First-principles data

CoIrLu₂ (P4/mmm, tetragonal) was studied in PET-OMat-S (machine-learned potential), where its single-crystal elastic constant C44 equals 57.40 GPa, its ν (Hill average) equals 0.298, its longitudinal acoustic velocity (polycrystalline average) equals 3.801 km/s, its polycrystalline transverse sound velocity equals 2.039 km/s and its Debye temperature from elastic constants equals 257.7 K.
Within HSE06, MoW₅Ta₆ (Immm, orthorhombic) is found to have a formation enthalpy of -0.11 eV atom⁻¹.
CdAl2O4 (P21/m) was studied in DD-r²SCANH, where its theoretical bandgap equals 5.45 eV.
Within LAK, ordered TiSe₁.₅Te₀.₅ (P3m1, trigonal) (remark: doubtful: it includes the strain energy of another functional's geometry) is found to have a formation enthalpy of -0.94 eV atom⁻¹.
Within LDA, alpha′-Ag3In (Pm-3m) is found to have an atomic volume of 17.0 Å³/atom. In the lab, it shows a volume of 17.79 Å³/atom (diffraction).
Within r²SCAN, PdHf₃O (Cmcm, orthorhombic) is found to have a formation enthalpy of -1.41 eV atom⁻¹.
Within PBEsol, LiO₂ (Fm3̄m, cubic) is found to have an atomic volume of 7.9 Å³/atom. Experiment gives it a volume of 8.59 Å³/atom (diffraction).
ZnCoTi₂ (P4/mmm, tetragonal) was studied in PBEsol, where its formation enthalpy equals -0.29 eV atom⁻¹.
Ni₆Ti₂B (Fm3̄m, cubic) was studied in r²SCAN, where its atomic volume equals 11.1 Å³/atom.
CdZn3S3Se (R3m) was studied in r²SCAN, where its mass per unit volume equals 5.620 g/cm³, its mean nearest-neighbor separation equals 2.582 Å, its cell length a equals 3.688 Å, its length of lattice vector c equals 36.40 Å and its Zn-site bond length averaged over the 6 nearest neighbours equals 2.585 Å.
Within PBEsol, Al₂GaIn₂Sb₅ (I4̄m2, tetragonal) is found to have a bulk modulus B of 49 GPa.
Ga₂Ag₂SSe₃ (P1, triclinic) (ordered, space group P1, 67% unlike pairs) was studied in PET-OMat-S (machine-learned potential), where its atomic volume equals 24.8 Å³/atom.